Compound	Space group	Case	Functional	Remark	Result	expt.
CsCu2BiCl6	#148	-3% uniaxial strain along [0001]	DFT-PBEsol	-	calculated E_g 2.03 eV	-
Na2HfF6	#162	-	AM05	doubtful: it includes the strain energy of another functional's geometry	formation energy per atom -3.36 eV atom⁻¹	-
CsBrI2	#166	-	DFT-PBEsol	-	volume 43.1 A^3/atom	-
rock salt AlN	-	-3% biaxial strain in the (110) plane	QSGW	-	calculated E_g 6.61 eV	unstrained AlN (2H, P63mc): band gap = 6.2 eV (direct)
ZrTiAs	#139	at 5 GPa	AM05	-	DOS near E_F (about ±0.2 eV) 0.527 states/eV per atom	-
CdGaAlSTe3	#1	-	DFT-r2SCAN	-	static ε_r 10.1	-
Sc2Al	#139	-	revTPSS	-	volume 20.8 A^3/atom	-
Y4AsP2Se	#10	-	DFT-HSE06	-	volume 23.4 A^3/atom	-
Pd5Ge	#12	-	DFT-PBEsol	-	lowest q = 0 optical phonon frequency ν_opt (minus sign if imaginary) 82.90 cm^-1	-
Na2IrNi	R3m	-	rVV10	-	magnetic moment 0.28 μB/atom	-
Hf2FePd9	#164	-	MACE-MPA-0 (machine-learned potential)	not the ground state	isotropic shear modulus μ (Hill approximation) 82.77 GPa; aggregate Young's modulus Y (VRH) 215.6 GPa; highest Gamma-point phonon wavenumber of the calculated cell 210.9 cm^-1; enthalpy of mixing ΔH_mix from the Pm-3m end members FePd3 and HfPd3 -3.875 meV per atom; Hill-averaged Poisson ratio 0.302; longitudinal sound velocity v_l (polycrystalline) 4.941 km/s	-
Ca2SrMg	#65	-	DFT-PBEsol	-	DOS near E_F (about ±0.4 eV) 1.125 states/eV per atom; highest Gamma-point phonon wavenumber of the calculated cell 191.0 cm^-1	-
Ca4InGa5Si2	Imm2	-	HSE12s	-	DOS near E_F (about ±0.4 eV) 0.312 states/eV per atom	-
NbTa2Ge2Si4	#21	-	DFT-r2SCAN	-	electron-phonon coupling parameter 0.454; mean free path l_e of conduction electrons at room temperature 6.656 nm	-
BaCaSnBi	#47	-	PET-OMAD-S (machine-learned potential)	without LO-TO splitting	highest phonon wavenumber at q = 0 (without LO–TO splitting) 141 cm^-1	-
ordered Hf0.5Ti0.5Se1.5Te0.5	#156	-	HSE06+D3(BJ)	-	DOS near E_F (about ±0.2 eV) 0.222 states/eV per atom	-
In5Al2Sb7	#119	-	PET-OMat-S (machine-learned potential)	-	C44 26.96 GPa; Hill-averaged Poisson ratio 0.288; hardness (Vickers, empirical estimate) 2.970 GPa; longitudinal sound velocity v_l (polycrystalline) 3.606 km/s; aggregate shear-wave velocity V_S 1.969 km/s; Debye temperature from elastic constants 200.6 K	-
La2YFe3Si6	#12	+2.25% shear strain between [100] and [010]	DFT-r2SCAN	-	mean nearest-neighbor separation 2.492 Å; shortest Y–X distance (X in the first shell) 3.021 Å; longest Y bond length in the first coordination shell 3.491 Å	-
TiMoSSe3	P3m1	-	HSE06+D3(BJ)	-	incompressibility 60 GPa	-
CoAlCu	I4mm	-	MACE-MPA-0 (machine-learned potential)	-	formation energy per atom -0.21 eV atom⁻¹	-
KSrNb2O6	P4/mmm	-	SevenNet-0 (machine-learned potential)	without LO-TO splitting	highest phonon wavenumber at q = 0 (without LO–TO splitting) 656 cm^-1	-
TaAsO5	#129	on the lattice of TaPO5	DFT-r2SCAN	-	calculated min. direct gap 5.171 eV	-
Nb3Mo3AlSn	#146	-	DFT-PBEsol	doubtful	intrinsic resistivity at 300 K 139.5 μΩ-cm	-
ordered Cd0.8Zn0.2Te	#119	-	AM05	-	formation energy per atom -0.33 eV atom⁻¹	-
Hg4MgS4Se	R3m	-	DFT-PBEsol	-	lowest q = 0 optical phonon frequency ν_opt (minus sign if imaginary) 18.89 cm^-1	-
ordered In0.25Ga0.5Al0.25As0.25Sb0.75	#8	-	DFT-r2SCAN	-	average electron effective mass 0.04 m_e	-
Sr3Lu2Ag2O5Se2	#139	-	DFT-r2SCAN	-	lowest q = 0 optical phonon frequency ν_opt (minus sign if imaginary) -87.57 cm^-1; average high-frequency dielectric constant 5.178; n_∞ (orientational average) 2.276	-
beta-Ga2O3	-	-	DFT-r2SCAN	-	volume 10.5 A^3/atom	volume = 10.44 Å³/atom (273 K, diffraction)
ScMo2B6	#191	-	WC	-	calculated E_g 0.00 eV	-
HfNbTi2C4	#65	-	PET-MAD-S 1.6 (machine-learned potential)	-	lowest q = 0 optical phonon frequency ν_opt (minus sign if imaginary) 140.6 cm^-1	-
ordered PbSnS1.5Se0.5	#166	-4.5% uniaxial strain along [0001]	DFT-PBEsol	without LO-TO splitting	highest phonon wavenumber at q = 0 (without LO–TO splitting) 231 cm^-1	-
Mo4ZnGeC2	P-6m2	-	HSEsol	-	DOS near E_F (about ±0.2 eV) 0.374 states/eV per atom	-